{"formula": "W₂MoS₃Se₃", "sg": "Cm, #8", "xc": "HSE06+D3(BJ)", "calculated min. direct gap [eV]": 2.083, "directionally averaged hole effective mass (harmonic mean) [mₑ]": 0.705}
{"formula": "Ca2SnO4", "sg": "Pbam", "case": "at 12 GPa", "xc": "hybrid DFT (HSE06)", "calculated min. direct gap [eV]": 5.039, "experiment": "Ca2SnO4 (Pbam) at ambient pressure: band gap = 5.05 eV"}
{"formula": "MgGeN2", "sg": "R-3m", "xc": "r2SCAN0", "calculated min. direct gap [eV]": 5.365, "experiment": "MgGeN2 (Pna21): band gap = 4.28 eV (film, optical transmittance)"}
{"formula": "Mg2Sc2MoWO8", "sg": "C2/m", "case": "+1.5% uniaxial strain along [010], other dimensions held", "xc": "hybrid DFT (HSE06)", "remark": "not the ground state", "calculated min. direct gap [eV]": 1.934, "highest spin moment of any atom [Bohr magnetons]": 1.716, "strain energy [meV per atom]": 2.439, "σ (uniaxial, tension positive) [GPa]": 4.412}
{"formula": "CdS", "sg": "P42/mnm", "case": "-1.2% uniaxial strain along [110]", "xc": "hybrid DFT (HSE06)", "calculated min. direct gap [eV]": 2.005, "experiment": "unstrained CdS (P63mc): band gap = 2.5 eV"}
{"formula": "Sr₂GaBiO₆", "sg": "C2/m, #12", "xc": "r2SCAN+D3(BJ)", "calculated min. direct gap [eV]": 1.074}
{"formula": "Hg2CdSeTe2", "sg": "Cm", "case": "on the lattice of Hg2ZnSeTe2", "xc": "hybrid DFT (HSE06)", "calculated min. direct gap [eV]": 0.460}
{"formula": "SiO₂", "sg": "I4₁/amd, #141", "xc": "hybrid DFT (HSE06)", "calculated min. direct gap [eV]": 9.156, "experiment": "SiO2 (P42/mnm): optical gap = 8.75 eV (single crystal, 290 K, optical absorption threshold)"}
{"formula": "BaPtS₆", "sg": "P1̄, #2", "xc": "GW (G0W0 from HSE06)", "calculated min. direct gap [eV]": 3.067}
{"formula": "GaPO4", "sg": "I-4", "case": "+1% uniaxial strain along [110]", "xc": "DSH", "calculated min. direct gap [eV]": 10.01, "experiment": "unstrained GaPO4 (P3121): band gap = 7.1 eV"}
{"formula": "GaAl₂P₂Sb", "sg": "I4̄m2, #119", "case": "uniaxially strained by -3.6% along [001]", "xc": "WC", "calculated min. direct gap [eV]": 0.841}
{"formula": "Sb₄O₂S₂TeSe", "sg": "Cm, #8", "case": "uniaxially strained by +2% along [010]", "xc": "DFT-LDA", "calculated min. direct gap [eV]": 0.718}
{"formula": "ZnAl₄As₄Se", "sg": "R3m, #160", "xc": "GW (G0W0 from r2SCAN)", "calculated min. direct gap [eV]": 2.741}
{"formula": "4H-SnS2", "sg": "P63mc", "case": "+4.5% biaxial strain in the (0001) plane", "xc": "DFT-LDA", "calculated min. direct gap [eV]": 0.599, "experiment": "unstrained SnS2 (P-3m1): smallest direct gap = 2.88 eV (optical measurement)"}
{"formula": "SnO", "sg": "Pmn21", "case": "+2% biaxial strain in the (001) plane, other dimensions held", "xc": "DD-r2SCANH", "calculated min. direct gap [eV]": 3.546, "experiment": "unstrained SnO (P4/nmm): smallest direct gap = 2.27 eV"}
{"formula": "KAuO₂", "sg": "Cmcm, #63", "case": "biaxially strained by -0.75% in the (001) plane", "xc": "hybrid DFT (HSE06)", "calculated min. direct gap [eV]": 3.719}
{"formula": "ordered Ag₂AuTa₀.₅Nb₀.₅S₄", "sg": "P4̄m2, #115", "case": "biaxially strained by -2% in the (001) plane", "xc": "hybrid DFT (HSE06)", "calculated min. direct gap [eV]": 2.483, "strain energy [meV per atom]": 4.015, "mean in-plane stress σ∥ (positive = tensile) [GPa]": -1.184}
{"formula": "Sb2S2Se", "sg": "R-3m", "xc": "LDA (VWN)", "calculated min. direct gap [eV]": 0.549, "experiment": "Sb2S2Se (alloy, Pnma): band gap = 1.42 eV (film, optical transmission)"}
{"formula": "ThTlInF₆", "sg": "P6̄, #174", "case": "+3% biaxial strain parallel to (0001), zero out-of-plane strain", "xc": "hybrid DFT (HSE06)", "calculated min. direct gap [eV]": 3.586, "strain energy [meV per atom]": 9.051, "mean in-plane stress σ∥ (positive = tensile) [GPa]": 2.473}
{"formula": "ordered Ba₀.₅Sr₀.₅CaOSe", "sg": "P3m1, #156", "case": "keeping the BaSrCa₂O₂S₂ lattice", "xc": "DFT (r2SCAN)", "calculated min. direct gap [eV]": 3.369}
{"formula": "Ba₂GaSbO₆", "sg": "Fm3̄m, #225", "xc": "hybrid DFT (HSE06)", "calculated min. direct gap [eV]": 2.255, "G_VRH [GPa]": 88.87, "Young's modulus (Voigt–Reuss–Hill average) [GPa]": 224.8, "elastic stiffness constant C11 [GPa]": 231.0, "elastic stiffness constant C12 [GPa]": 123.4, "elastic stiffness constant C44 [GPa]": 124.4}
{"formula": "LiSnGaF₆", "sg": "P312, #149", "xc": "mBEEF", "calculated min. direct gap [eV]": 4.608}
{"formula": "InGaZnO₄", "sg": "R3m, #160", "xc": "WC", "calculated min. direct gap [eV]": 1.198, "experiment": "InGaZnO4 (R-3m): band gap = 3.27 eV (powder, optical gap)"}
{"formula": "K5InO4", "sg": "P2/m", "xc": "M06-2X", "calculated min. direct gap [eV]": 2.686}
{"formula": "Li₄AgCl₅", "sg": "R3m, #160", "case": "uniaxial strain ∥ [11̄00]: +2%, transverse dimensions constant", "xc": "GW (G0W0 from PBEsol)", "calculated min. direct gap [eV]": 4.910}
{"formula": "Cd5STe4", "sg": "I-4", "case": "+2.25% shear strain between [001] and [110]", "xc": "hybrid DFT (HSE06)", "calculated min. direct gap [eV]": 1.489, "strain energy [meV per atom]": 1.129, "stress in shear [GPa]": 0.486}
{"formula": "Ag₂ZnSiSe₄", "sg": "I4̄2m, #121", "case": "keeping the Ag₂ZnSiS₄ lattice", "xc": "hybrid DFT (HSE06)", "calculated min. direct gap [eV]": 1.972}
{"formula": "Li₂BiSbSe₄", "sg": "P2/m, #10", "xc": "hybrid DFT (HSE06)", "calculated min. direct gap [eV]": 1.293}
{"formula": "GeC", "sg": "P-6m2", "case": "-2% biaxial strain in the (0001) plane", "xc": "GFN1-xTB (tight binding)", "calculated min. direct gap [eV]": 1.696}
{"formula": "BSe", "sg": "R3̄m, #166", "xc": "Hartree-Fock", "calculated min. direct gap [eV]": 10.55}
{"formula": "SnGe3Si6", "sg": "Imm2", "case": "-1.5% biaxial strain in the (100) plane", "xc": "r2SCAN+rVV10", "remark": "doubtful: the gap is so narrow that the bands may be crossed or inverted", "calculated min. direct gap [eV]": 0.035}
{"formula": "LaGaSe₂", "sg": "P2₁, #4", "case": "biaxially strained by +1% in the (001) plane", "xc": "hybrid DFT (HSE06)", "calculated min. direct gap [eV]": 1.301, "strain energy [meV per atom]": 1.873, "mean in-plane stress σ∥ (positive = tensile) [GPa]": 1.183}